Compound & Space group & Case & Functional & Remark & Result & measured \\
\hline
HfTe2 & P-3m1 & chlorine-on-tellurium substitution (Cl_Te), 1 in 18 & PBE+D3(BJ) & - & lattice constant a 3.866 Å; lattice constant c 6.604 Å; mean distance from the doped site to its 3 nearest neighbours 2.677 Å; change in volume per atom -0.319 % & - \\
AlN & - & (10-10) facet, 13.5 Å film & DFT-PBEsol & - & calculated smallest direct gap 2.841 eV & bulk AlN (P63mc): band gap 6.28 eV \\
cubic Na3Bi & - & - & PET-MAD-S 1.6 (machine-learned potential) & - & volume 27 Å³/atom & - \\
Al2PAs & P-4m2 & neutral missing arsenic atom (v_As), 32-atom cell & DFT-PBE & - & net spin moment of the cell 0.926 μB; largest spin moment on one atom 0.040 μB & - \\
β-RuP4 & P-1 & - & PBE0@PBE & - & calculated band gap 2.5 eV & band gap 0.64 eV (h, triclinic, powder, 400 to 550 K, thermal gap, twice the resistivity activation energy, resistivity vs temperature) \\
Mo2As2O & R-3m & (0001) facet, 12.6 Å film & DFT-r2SCAN & - & density of states within about 0.2 eV of the Fermi level 0.836 states/eV per atom & - \\
CuSn4 & Ccce & (0 1 0) facet, 6.0 Å film & DFT-PBE & - & mean distance to the nearest neighbour 2.761 Å; distance between the film's outermost nuclei 2.800 Å; shortest distance between two atoms 2.761 Å & - \\
ZnSnN2 & Pca21 & (100) surface, 14.8 Å film & PBE+D3(BJ) & doubtful: it includes the strain energy of another functional's geometry & surface energy 1.4 J/m2 & - \\
Ta4GeC3 & P-43m & neutral missing carbon atom (v_C), 64-atom cell & DFT-r2SCAN & - & mean outward shift of the defect site's first shell of neighbours -0.095 Å; largest shift of a host atom 0.102 Å & - \\
Na2Li2TeSe & R3m & (11-20) facet, 4.7 Å film & r²SCAN+D3(BJ) & doubtful: it includes the strain energy of another functional's geometry & surface energy 0.4 J/m2 & - \\
HfZrBr8 & P2 & sulfur-on-bromine substitution (S_Br) (site 2 of 4), 1 in 32 & PBE+D3(BJ) & - & net spin moment of the cell 1 μB; largest spin moment on one atom 0.480 μB & - \\
InBN2 & Cm & - & DFT-PBE & - & volume 10 Å³/atom & - \\
In5P3Sb2 & Cm & - & DFT-r2SCAN & - & volume 29 Å³/atom & - \\
LaYO3 & P-3m1 & (11-20) facet, 7.5 Å film & DFT-r2SCAN & - & ionization energy 4.3 eV & - \\
Sr2NiMoO6 & I4/m & - & DFT-PBE & not the ground state & lattice constant a 5.571 Å; lattice constant c 7.986 Å; density 5.705 g/cm³; mean distance to the nearest neighbour 2.078 Å; shortest distance between two atoms 1.929 Å & a = 5.549, c = 7.896 Å (diffraction) \\
Mg2CdZn3S6 & P3m1 & neutral magnesium-on-zinc antisite defect (Mg_Zn) (site 1 of 3), 36-atom cell & DFT (LDA) & - & mean outward shift of the defect site's first shell of neighbours 0.093 Å; largest shift of a host atom 0.103 Å & - \\